DFT results

According to vdW-DF-cx, WTiS2Se2 (P3m1) has a mean density of states in a window of roughly ±0.2 eV centred on EF of 0.316 states/eV per atom.

At the SevenNet-0 (machine-learned potential) level, Gd2TiN3 (Immm) (+2% biaxial strain in the (100) plane) shows a V/N of 13.6 Å3/atom.

According to RPBE, N3 V1 W2 (No. 155) (R32 ordering, 42% unlike pairs) has a calculated bandgap of 0.00 eV.

At the r2SCAN+rVV10 level, Au1 Ni3 Sn4 (No. 51) (fixed AuCu3Sn4 cell) shows a calculated bandgap of 0.00 eV.

In the lab, ScBO3 (R-3c) shows a volume of 9.93 Å³/atom (diffraction). At the GGA-PBE level, calcite-type scandium borate shows a V/N of 10.2 Å3/atom.

At the GGA-PBE level, Ge3 Si1 (No. 186) shows an E_form of 0.03 eV atom⁻¹.

According to rSCAN, BaAl2HfO6 (P4/mmm) has a calculated bandgap of 2.50 eV.

According to LDA, Cd2Cl3Br (P3m1) (remark: without LO-TO splitting) has an ω_max(Γ) of 249 cm⁻¹.

Experiment gives Fe1 Ni1 (P4/mmm) a volume of 11.49 Å³/atom (diffraction). At the PET-OMat-S (machine-learned potential) level, Fe1 Ni1 (No. 99) (P4mm starting geometry) shows a V/N of 11.2 Å3/atom.

According to PBE+U, Gd6Rh4Te15 (C2/m) has an E_form of -1.10 eV atom⁻¹.

According to LDA, a 2D sheet of Nb2 S1 Se7 Ta2 (remark: doubtful) has a vacuum work function of 5.09 eV.

At the PET-MAD-S 1.6 (machine-learned potential) level, Al1 Ga1 N1 Sb1 (No. 8) shows an E_form of -0.38 eV atom⁻¹.